Calculated properties

MgCdGe2As4 (space group No. 1); PET-OMat-S (machine-learned potential); ΔHf: -0.17 eV per atom
HfGe2 (space group No. 139); r2SCAN meta-GGA; atomic volume: 17.7 A^3/atom; vs experiment: HfGe2 (Cmcm): volume 18.03 Å³/atom (diffraction)
InS (space group No. 58), ε_[100] = +3%, uniaxial; r2SCAN meta-GGA; hole effective mass mh* harmonically averaged over directions: 0.653 m_e; energy relative to the unstrained structure: 0.681 meV atom⁻¹; tension-positive uniaxial stress: 0.332 GPa
Sn3Si2 (space group No. 166), biaxial ε∥ = -2%, (0001) plane; MACE-MPA-0 (machine-learned potential); atomic volume: 28.2 A^3/atom
Sc2MoO6 (space group I-42m); r2SCAN meta-GGA; incompressibility: 158 GPa
Rh3Ni (space group P63/mmc); DFT (PBEsol) (remark: doubtful); N(E) within ~0.2 eV of EF: 1.438 states/eV per atom; largest on-site spin moment: 0.869 μ_B
alpha-Ta; BEEF-vdW; N(E) within ~0.2 eV of EF: 1.387 states/eV per atom; mean Fermi velocity ⟨vF⟩: 5.726 10⁵ m/s
Ga2AlB2N5 (space group No. 44); DFT (PBEsol); median of the energy distribution of optical transitions: 8.871 eV
Pt4CoAl5 (space group No. 123), at the lattice parameters of Rh4CoAl5; r2SCAN+rVV10; N(E) within ~0.2 eV of EF: 0.299 states/eV per atom; electron spin polarization in an energy window around EF: 9.08 %; largest on-site spin moment: 0.960 μ_B
MgBeCd4S6 (space group No. 8), at the lattice parameters of MgBeHg4S6; r2SCANh; calculated E_gap: 2.88 eV
Ni3Ag2Al (space group No. 12); DFT (PBEsol); atomic volume: 12.9 A^3/atom
TiSn2Se3S3 (space group No. 146); r2SCAN+D3(BJ) (remark: doubtful: the gap is so narrow that the bands may be inverted); hole effective mass mh* harmonically averaged over directions: 0.459 m_e
Fr4K2ICl5 (space group No. 164), P = 2 GPa; SCAN+rVV10; hole effective mass mh* harmonically averaged over directions: 1.587 m_e
Zr2CoPtCu2In2 (space group No. 115), at the lattice parameters of Zr2CoPtCu2Al2; HISS; N(E) within ~0.2 eV of EF: 0.353 states/eV per atom
Mn8N (space group No. 225); MACE-MPA-0 (machine-learned potential); longitudinal sound velocity vl (polycrystalline): 5.567 km s⁻¹; aggregate shear-wave velocity VS: 2.837 km s⁻¹; Debye temperature (elastic): 428.6 K
Ta4RuAu (space group No. 123); DFT-LDA; N(E) within ~0.2 eV of EF: 1.018 states/eV per atom